Pt2B in P63/mmc by GGA-PBEsol → lattice constant a 2.898 Å, lattice constant c 10.35 Å, density 17.69 g/cm³, mean distance to the nearest neighbour 2.177 Å, shortest distance between two atoms 2.177 Å
cubic Cd1 F6 Hf1 in Fm-3m, (001)-oriented surface, 4.2 Å thick by rev-vdW-DF2 (remark: doubtful: it includes the strain energy of another functional's geometry) → surface energy 0.4 J/m²
monoclinic Al1 As2 Ga3 P2 in Pm, neutral Al on the Ga site (AlGa) (site 2 of 3), 32-atom supercell by HSE → calculated widest gap near the Fermi level 2.125 eV, calculated gap between filled and empty levels 2.125 eV
hexagonal C1 N2 Nb2 Ta1 in P-6m2, W incorporated on the Nb sublattice (WNb) (next to 3 C and 3 N), 1 out of 16 by SOGGA → density of states within about 0.4 eV of the Fermi level 0.324 states/eV per atom
Pb3SnSe2Te2 in R3m, neutral Sn-on-Se antisite (next to 6 Pb), 32-atom cell by LDA → calculated gap between filled and empty levels 0.000 eV
orthorhombic B2 Ca1 Ir2 in Fddd, (010)-oriented surface, 6.9 Å thick by SevenNet-0 (machine-learned potential) → surface energy 1.4 J/m²
trigonal Ba1 Cu2 Ge1 S4 in P3_121, neutral S vacancy defect (VS) (site 2 of 2), vs. pure elements, 24 atoms/cell by LDA (remark: doubtful: it includes the strain energy of another functional's geometry) → formation energy 2.4 eV
SrMg3SnN4 in Cm, (010) surface, 3.4 Å film by HSE → electron affinity 2.7 eV
Cu2SiS3 in Imm2 by MGGAC → calculated band gap 0.7 eV; vs expt.: Cu2SiS3 (Cc): band gap = 2.56 eV (powder)
MnPtCuAl in F-43m, (110) surface, 4.2 Å film by PBEsol+SOC (remark: doubtful) → density of states within about 0.2 eV of the Fermi level 0.601 states/eV per atom
tetragonal Ga1 Ni6 W1 in P4/mmm, neutral W vacancy defect (VW), 32-atom supercell by r²SCAN → density of states within about 0.4 eV of the Fermi level 0.709 states/eV per atom
Mo3S5Se in P3m1 by DD-RSH-CAM → calculated widest gap near the Fermi level 1.049 eV, calculated gap between filled and empty levels 1.049 eV